First-principles data

crystal & space group & case & theory & mean atomic volume [Å^3/atom] & lab value \\
\hline
MgCdGe2P4 & I-4 & - & PBEsol & 22.0 & - \\
BaP & P-6m2 & - & OFR2 & 32.6 & - \\
PtGa2S4 & C2/m & - & rVV10 & 21.5 & - \\
Ca3SnSe4 & P4/mmm & at 2 GPa & HSE06 & 25.7 & - \\
Pt2Si & I4/mmm & +1% strain applied along the [001] axis & HSE06 & 15.4 & unstrained Pt2Si (I4/mmm): volume = 15.49 Å³/atom (diffraction) \\
ZrNb4 & R-3m & - & LDA & 18.1 & - \\
CdZn3SnO6 & R3m & - & PBEsol0+SOC & 12.2 & - \\
Au2CdZn3AlGaS8 & P1 & - & r2SCAN & 21.2 & - \\